## MgZrZnSn (Pmmm)
SOGGA results
volume: 19.0 Å³ per atom

## Na2LaBiTeS3 (Pm), -0.5% uniaxial strain along [001]
GGA-PBEsol results
calculated smallest direct gap: 1.984 eV

## Co2AlGe (P4/mmm)
optB88-vdW results
formation energy: -0.31 eV per atom

## YVN2 (P6_3/mmc)
optB88-vdW results
remark: without LO-TO splitting
highest zone-center phonon frequency: 672 cm⁻¹

## Zr2Nb2Pd (I4/mmm)
r²SCAN results
formation energy: -0.31 eV per atom

## Ag3Al2GaO6 (C2/m)
r²SCAN results
volume: 11.3 Å³ per atom

## Ba2SrNP (P4/mmm)
optPBE-vdW results
elastic constant C44: 29.07 GPa
Poisson's ratio (Hill average): 0.221
longitudinal speed of sound in a polycrystal: 4.285 km/s
transverse speed of sound in a polycrystal: 2.565 km/s
elastic Debye temperature: 272.7 K

## Hf3Zr2TiAu3Cu3 (Cmm2)
r²SCAN results
volume: 17.8 Å³ per atom

## AlAs (Pa-3)
PET-MAD-S 1.6+D3(BJ) (machine-learned potential) results
remark: without LO-TO splitting
highest zone-center phonon frequency: 374 cm⁻¹
lab value: AlAs (zinc blende, F-43m): highest zone-centre phonon 363 cm⁻¹ (Raman)

## InSnTe3 (P-31m)
r2SCAN+D3(BJ) results
formation energy: -0.27 eV per atom

## Mg3Co4Si4 (I-43m)
HSE results
calculated band gap: 0.00 eV

## SrMg2PAs (P3m1)
vdW-DF3-opt1 results
calculated band gap: 1.33 eV

## ZrGa2Al (P4/mmm)
LDA results
formation energy: -0.52 eV per atom

## Y6WO12 (R-3), -1.2% uniaxial strain along [0001]
HSE06+BSE results
binding energy of the lowest direct exciton: 1.112 eV
energy of the lowest bright exciton: 4.058 eV
refractive index at 589 nm with excitons: 2.160

## SnGe5Si2 (Cmm2), +4.5% biaxial strain in the (001) plane
GGA-PBEsol results
lowest optical phonon at the zone centre (negative if imaginary): 67.90 cm⁻¹

## Hg4CdSe2Te3 (Imm2), +1% biaxial strain in the (010) plane
SOGGA results
remark: without LO-TO splitting
highest zone-center phonon frequency: 171 cm⁻¹

## CsLaS2 (R-3m)
r²SCAN results
volume: 32.9 Å³ per atom

## wurtzite AlN (P63mc), +2% uniaxial strain along [0001]
PET-OMAD-S (machine-learned potential) results
volume: 10.6 Å³ per atom
lab value: unstrained AlN (P63mc): volume 10.43 Å³/atom (diffraction)

## LaMoN3 (Ama2), on the lattice of YMoN3
SCAN results
calculated smallest direct gap: 1.595 eV

## BaCd2 (Fd-3m)
LAK results
density of states within about 0.2 eV of the Fermi level: 0.943 states/eV per atom

## BaTl2As2 (R-3m)
PET-OMat-S (machine-learned potential) results
remark: without LO-TO splitting
highest zone-center phonon frequency: 156 cm⁻¹

## Ga2AlBSb4 (P3m1)
GGA-PBEsol results
remark: without LO-TO splitting
highest zone-center phonon frequency: 517 cm⁻¹

## Sr2PN (Cm)
HSE results
calculated band gap: 0.00 eV

## Al5Sb3As2 (Cm)
HSE results
shortest distance from Al to its first shell of neighbours: 2.472 Å
longest distance from Al to its first shell of neighbours: 2.665 Å

## Cs2LiScCl6 (P-3m1), on the lattice of Cs2LiAlCl6
GGA-PBEsol results
remark: without LO-TO splitting
highest zone-center phonon frequency: 422 cm⁻¹

## MnIrCoGe (F-43m), at 12 GPa
WC results
calculated band gap: 0.00 eV

## beryllium sulphide (BeS) (P-3m1), on the lattice of BeSe
r2SCAN+D3(BJ) results
remark: without LO-TO splitting
highest zone-center phonon frequency: 523 cm⁻¹

## InAlSTe (Pm), -0.5% biaxial strain in the (001) plane
GGA-PBEsol results
longest distance from Al to its first shell of neighbours: 2.721 Å
strain normal to the (001) plane: 0.252 %

## La2CdPbO4Br2 (Amm2)
DD-r2SCANH results
calculated band gap: 4.24 eV

## ZrPdAuZn (F-43m)
WC results
density of states within about 0.2 eV of the Fermi level: 0.623 states/eV per atom
mean Fermi velocity: 5.024 10⁵ m/s

## AlGa2PSb2 (I-4m2)
SevenNet-l3i5 (machine-learned potential) results
formation energy: -0.20 eV per atom

## BaCa4Zn (P4/mmm)
r²SCAN results
lattice constant a: 3.841 Å
lattice constant c: 16.06 Å
density: 2.545 g/cm³
mean distance to the nearest neighbour: 3.533 Å
mean distance from Zn to its 8 nearest neighbours: 3.225 Å